Simulation summary

Pb5Se4Cl2 [C2/m] was studied in r2SCAN+rVV10, where its atomic volume equals 30.8 Å^3/atom.
AlWO$_4$ [I4$_1$md] was studied in r2SCAN, where its atomic volume equals 10.0 Å^3/atom. Experimentally, AlWO4 (C2/m) has a volume of 9.78 Å³/atom (diffraction).
CaMn$_2$GeN$_4$ [P1] was studied in r2SCAN, where its atomic volume equals 11.3 Å^3/atom.
Within r2SCAN, V4MnNiIrSn [P-3m1] is found to have an atomic volume of 14.1 Å^3/atom.
Within r2SCAN, Th$_2$TaOs$_5$O$_2$ [I4/mmm] is found to have an atomic volume of 17.3 Å^3/atom.
MgMn$_3$Te$_6$ [P$\bar{3}$1c] was studied in r2SCAN, where its atomic volume equals 27.4 Å^3/atom.
Sc$_3$Si$_4$Bi$_3$ [Pmmn] was studied in r2SCAN+rVV10, where its atomic volume equals 21.3 Å^3/atom.
SrMnN [Cmcm] was studied in r2SCAN, where its atomic volume equals 20.9 Å^3/atom.